DFT results

r2SCAN gives Zr₃Pt₃Sb₄ [I-43d] a volume of 21.1 Å³/atom.

r2SCAN+U+rVV10 predicts that Co₂(TeO₃)Cl₂ [P2₁/m] has a volume of 16.5 Å³/atom.

r2SCAN gives KAg2F2 [R-3m] a volume of 16.4 Å³/atom.

r2SCAN+rVV10 predicts that MnAs2O6 [P-31m] has a volume of 10.3 Å³/atom.

r2SCAN+rVV10 gives FeMoCl₆ [Cc] a volume of 23.2 Å³/atom.

r2SCAN predicts that UZrPN₂ [P3m1] has a volume of 15.5 Å³/atom.

r2SCAN gives Ca₂HgSn [Fm-3m] a volume of 27.9 Å³/atom.

r2SCAN predicts that U₃TiSb₅ [P6₃/mcm] has a volume of 25.6 Å³/atom.

r2SCAN+U predicts that CsCoO2 [Pna21] has a volume of 18.1 Å³/atom.

PBE gives ErFe2Si2 [I4/mmm] a volume of 14.7 Å³/atom.

r2SCAN gives Ba4Bi3 [I-43d] a volume of 43.5 Å³/atom. In experiments on it, the volume is 41.94 Å³/atom (diffraction).

r2SCAN predicts that Na₅AuSb₂ [P6₃/mmc] (treated as non-magnetic) has a volume of 29.1 Å³/atom.

r2SCAN gives V11FeB8 [P2/m] a volume of 9.7 Å³/atom.

r2SCAN gives KUOsO₆ [P4/nmm] a volume of 14.5 Å³/atom.

r2SCAN gives Cs2NiO3 [C2/m] a volume of 24.6 Å³/atom.

r2SCAN predicts that LaNi₂Zn₂ [I4/mmm] has a volume of 17.2 Å³/atom.

PBE predicts that Pb3(PO4)2 [Cm] has a volume of 14.8 Å³/atom. Measurements on Pb3(PO4)2 (C2/c) find a volume of 13.94 Å³/atom (298 K, diffraction).

r2SCAN predicts that LuZrAl₂ [R3m] has a volume of 20.2 Å³/atom.

r2SCANh predicts that Cs₂HgGeO₄ [I-4] has a volume of 19.6 Å³/atom.

r2SCAN+rVV10 predicts that CsHgI₃ [P4/mbm] has a volume of 43.5 Å³/atom.

r2SCAN+rVV10 gives Cs₃Ag₃BiAs [R3m] a volume of 35.0 Å³/atom.

r2SCAN gives Co2Si-type dinickel germanide a volume of 11.6 Å³/atom.

r2SCAN+rVV10 predicts that BaSrHf₂O₆ [Pmma] has a volume of 14.0 Å³/atom.

r2SCAN+U predicts that Ba₂TiReO₆ [Pmma] has a volume of 13.0 Å³/atom.

r2SCAN gives ScBeGa [P6₃/mmc] a volume of 15.5 Å³/atom.

r2SCAN+rVV10 predicts that Cs₂TlScF₆ [Fm-3m] has a volume of 20.1 Å³/atom.

PBE gives LaRu2Ga3 [P6/mmm] a volume of 18.2 Å³/atom.

r2SCAN+rVV10 predicts that Pb₂HgCl₆ [Pmc2₁] has a volume of 24.0 Å³/atom.

r2SCAN+U gives Y₂MnFeO₆ [P2₁/c] a volume of 11.3 Å³/atom.

r2SCAN predicts that WRe3O8 [P2] has a volume of 10.5 Å³/atom.

r2SCAN predicts that EuRh₃B₂ [P6/mmm] has a volume of 13.3 Å³/atom. When it is measured, the volume is 13.03 Å³/atom (diffraction).

r2SCANh predicts that Th₂SbON [I-4m2] has a volume of 21.1 Å³/atom.